DFT results

| Crystal | Symmetry | System | Functional | Remark | Result | experimental value |
|---|---|---|---|---|---|---|
| monoclinic Li4ZnGeO4 | C2/m, #12 | - | PBEsol | - | calculated VBM–CBM gap 0.00 eV | - |
| klockmannite copper(II) selenide | - | -1.6% biaxial strain in the (0001) plane | PBEsol | - | calculated VBM–CBM gap 0.00 eV | - |
| MoSSe | - | sheet, +1.2% biaxial strain in its plane | PET-OMAD-S (machine-learned potential) | - | strain-induced change in total energy 3.994 meV per atom; mean in-plane stress (σ_xx + σ_yy)/2 (negative in compression) 1.780 N/m | - |
| 2H-silicon carbide | P63mc, #186 | - | PBEsol | - | volume 10.4 A^3/atom | volume = 10.34 Å³/atom (diffraction) |
| SnSe (tin selenide) | - | two-dimensional structure | PBE | - | conduction band minimum below the vacuum level 3.46 eV | - |
| rhombohedral ordered In0.2Ga0.8N | R3m, #160 | -1.5% biaxial strain in the (0001) plane | LDA | - | a 3.169 Å; c 40.00 Å; ρ 6.643 g/cm3; average nearest-neighbor distance ⟨d_NN⟩ 1.933 Å; shortest In nearest-neighbour distance 2.054 Å; distance from indium to the furthest atom in its first coordination sphere 2.142 Å | - |
| orthorhombic ordered YSc1.5AlIn0.5N4 | Pmm2, #25 | +1.8% shear strain between [100] and [010] | HSE06+D3(BJ)-ATM | - | calculated VBM–CBM gap 1.72 eV | - |
| ScAlN2 | P4/mmm | - | r2SCAN | - | CBM effective mass 0.29 m_e | - |
| monoclinic VCuCl2F | C2/m, #12 | at 3 GPa | revTPSS | - | largest local spin magnetic moment μ_spin 2.473 Bohr magnetons | - |
| Hf4Zr2C3N3 | Cm | - | MACE-MPA-0 (machine-learned potential) | - | K_0 269 GPa | - |
| hexagonal ordered Ta0.5Nb0.5C | P-6, #174 | +1.6% biaxial strain in the (0001) plane | PBEsol | doubtful: the cells may differ in a second way, such as a distortion that only some of them made, so their differences needn't come from the stated change | near-Fermi-level density of states (DOS, window half-width ≈ 0.4 eV) 0.589 states/eV per atom; strain-induced change in total energy 8.233 meV per atom; direction-averaged in-plane stress σ_ip (positive for tension) 6.185 GPa | - |
| tetragonal CsPbI3 (cesium lead iodide) | I4/mcm, #140 | - | PBE0@PBE | doubtful: the k-mesh, or the interpolation on it, may be too coarse | calculated VBM–CBM gap 2.50 eV | - |
| WP | P-6m2 | - | PW91 | - | ΔH_f -0.40 eV atom⁻¹ | - |
| Hf2ZrSnSe8 | - | two-dimensional structure, +0.5% biaxial strain in its plane | LDA | - | calculated VBM–CBM gap 0.00 eV | - |
| B4 magnesium oxide | - | +1% biaxial strain in the (11-20) plane | GW (G0W0 from PBE) | - | calculated VBM–CBM gap 5.65 eV | unstrained MgO (rock-salt, Fm-3m): band gap = 7.8 eV (approximate) |
| tetragonal MoCu | P4/nmm, #129 | on the lattice of TiCu | PBEsol | - | (ρλ)_ab 8.894 10⁻¹⁶ Ω m²; c-axis resistivity scaling figure of merit (ρ_0λ) 12.18 10⁻¹⁶ Ω m² | - |
| CuInO2 | R3m | on the lattice of CuGaO2 | PBE | - | average nearest-neighbor distance ⟨d_NN⟩ 2.005 Å; mean distance between the indium site and the 4 closest atoms 2.097 Å | - |
| trigonal ordered PbGe2.5Si2.5 | P3m1, #156 | -0.8% biaxial strain in the (0001) plane | PBEsol | - | near-Fermi-level density of states (DOS, window half-width ≈ 0.4 eV) 0.136 states/eV per atom; strain-induced change in total energy 1.206 meV per atom; direction-averaged in-plane stress σ_ip (positive for tension) -1.038 GPa | - |
| Ag3NbSe4 | P-42m | - | PBE | doubtful: it includes the strain energy of another functional's geometry | ΔE relative to the P-43m configuration 97.53 meV per atom | - |
| Mo3Sb7 | Im-3m | at 2 GPa | WC | doubtful | near-Fermi-level density of states (DOS, window half-width ≈ 0.4 eV) 0.715 states/eV per atom | - |
| Nb4C3Hf | P63/mmc | +3% biaxial strain in the (0001) plane | PET-OMAD-S (machine-learned potential) | - | volume 14.0 A^3/atom | - |
| orthorhombic Zr3S4 | Cmmm, #65 | -1.5% biaxial strain in the (100) plane | GFN1-xTB (tight binding) | - | near-Fermi-level density of states (DOS, window half-width ≈ 0.2 eV) 3.474 states/eV per atom; direction-averaged in-plane stress σ_ip (positive for tension) -1.336 GPa | - |
| Hg2Mg2SeSTe2 | Pmm2 | - | PET-OMAD-S (machine-learned potential) | - | frequency of the lowest Γ-point optical mode (negative values denote imaginary frequencies) 15.53 cm-1 | - |
| BaCaTi2O6 | Pmm2 | - | PBEsol | doubtful: it includes the strain energy of another functional's geometry | ΔH_f -3.20 eV atom⁻¹ | - |
| trigonal In5GaPAs5 | P3m1, #156 | - | MACE-MPA-0 (machine-learned potential) | - | frequency of the lowest Γ-point optical mode (negative values denote imaginary frequencies) 27.82 cm-1 | - |
| HfSiO4 | P21 | -1% biaxial strain in the (001) plane | PBEsol | - | a 7.844 Å; lattice constant b 7.871 Å; c 7.921 Å; ρ 3.675 g/cm3; average nearest-neighbor distance ⟨d_NN⟩ 1.723 Å; shortest Hf nearest-neighbour distance 1.918 Å | unstrained HfSiO4 (zircon type (hafnon), I41/amd): density = 6.97 g/cm³ (synthetic) |
| hexagonal Na6SbBi | P-6m2, #187 | +1% uniaxial strain along [1-100] | PBE | - | calculated VBM–CBM gap 0.00 eV | - |
| orthorhombic V3Cr3B8 | Pmm2, #25 | - | PBE | - | volume 8.2 A^3/atom | - |
| Zr3Ge3N8 | R3 | +2% biaxial strain in the (0001) plane | PBEsol | - | CBM effective mass 1.63 m_e | - |
| orthorhombic AgPdSi2 | Cmcm, #63 | - | optB88-vdW | - | ΔH_f 0.05 eV atom⁻¹ | - |
| Ga3O4 | Fd-3m | - | PBE | - | near-Fermi-level density of states (DOS, window half-width ≈ 0.4 eV) 0.204 states/eV per atom | - |
| hexagonal AlB2As3 | P-6m2, #187 | - | r2SCAN | - | near-Fermi-level density of states (DOS, window half-width ≈ 0.4 eV) 0.248 states/eV per atom | - |